DFT results

- CrF$_3$ in R-3c, #167, chromium-site iron (Fe$_{Cr}$), 1 out of 8: r2SCAN total magnetization of the cell 26 μ_B, maximum spin magnetic moment on a single atom 4.288 μ_B
- AsBrCr in P3m1, #156, 2D form, 2 ML: rev-vdW-DF2 maximum spin magnetic moment on a single atom 2.450 μ_B
- monoclinic MoTe$_2$, 2D form, 2 ML: PBE+D3(BJ) vacuum work function 4.43 eV; vs measured: MoTe2 (1T' (monoclinic), P21/m): work function 4.5 eV (film, UPS)
- AgGaO$_2$(11-20) surface in P3m1, #156, 4.6-Å-thick slab: LDA ionization potential (IP) 6.35 eV
- zincblende BiIn: PBE atomic volume 40.3 Å³ per atom; vs measured: BiIn (P4/nmm): volume 29.88 Å³/atom (diffraction)
- AsGa$_2$Sb in P3m1, #156, arsenic-site selenium (Se$_{As}$) (site 3 of 3), 1 out of 9: PET-OMAD-S (machine-learned potential) substitution energy -0.14 eV
- Zn5S3Se2 in R3m, (11-20) surface, 5.8 Å film: PBE+D3 electron affinity 3.25 eV
- Pb$_5$S$_2$Se$_2$Te(11-20) surface in R-3m, #166, 8.6-Å-thick slab: PBEsol average nearest-neighbor distance ⟨d$_{NN}$⟩ 2.811 Å, film thickness measured between the outermost atomic centers 7.079 Å, shortest interatomic distance d$_{min}$ 2.727 Å